Calculated properties

r2SCAN+rVV10 gives FeMgP [P4/nmm, tetragonal] an energy of formation of -0.53 eV per atom.
r2SCAN+rVV10 predicts that ZrCl3 [P3112] has a density of 3.42 g/cm³, an energy above competing phases of 57 meV/atom and a cohesive energy of 4.54 eV/atom. Experiment gives ZrCl3 (phase not stated) a density of 3.05 g/cm³.
PBE predicts that AgSeS<sub>2</sub> [P2/c, monoclinic] has an energy of formation of 0.09 eV per atom.
PBE gives yttrium tetraboride (YB<sub>4</sub>) [P4/mbm, tetragonal] an energy of formation of -0.60 eV per atom. In the lab, it shows a formation enthalpy of -261.7 kJ/mol (UB4 type, 298 K, reaction calorimetry with Pt).
PBEsol+DMFT at 600 K with U = 6.8 eV and a fixed double counting predicts that Zn<sub>5</sub>Ni<sub>3</sub>Co<sub>2</sub> [P4/mmm, tetragonal] (u: 6.8, double counting: fixed, kelvin: 600) has a magnetic ions' share of the states at the poorer edge of the gap by DMFT, taken as 0 if there is no gap or a wide band sets it of 0.0 %.
r2SCAN+rVV10 gives radium iodide (RaI<sub>2</sub>) [Pnma, orthorhombic] a density of 5.99 g/cm³, an energy above competing phases of -336 meV/atom and a cohesive energy of 3.59 eV/atom. In experiments on it, the density is 5.83 g/cm³ (BaI2 type, orthorhombic, X-ray diffraction).
PBE gives RbReO4 [I41/a] an energy of formation of -1.95 eV per atom. As measured, RbReO4 (I41/a) has a formation enthalpy of -1103 kJ/mol (evaluated thermochemical data).
r2SCAN predicts that TcTi<sub>2</sub>Si<sub>6</sub> [C222, orthorhombic] has a net moment of 0.00 μB per atom.
r2SCAN predicts that LiNd2OsO6 [P21/c] (remark: 4f moments left out) has a largest atomic moment of 1.34 μB, a magnetisation of 0.00 T and a lead of parallel spins over the best other order of -20 meV per magnetic atom.
r2SCAN gives VCrAlO<sub>7</sub> [P2<sub>1</sub>/c, monoclinic] (element: Li) a mean binding energy of Li in the voids of 3.58 eV per atom, a mean voltage on filling with Li of 3.58 V, a swelling on filling with Li of -3.8 %, an energy above rivals once filled with Li of 87 meV per atom and a mean voltage of filling it with Li of 3.58 V.
r2SCAN gives Al<sub>3</sub>Zr<sub>3</sub>C<sub>5</sub> [R3m, rhombohedral] a volume of 12.4 Å³ per atom.
HSE06 predicts that KSeO3 [P321] has a computed least direct gap of 3.56 eV.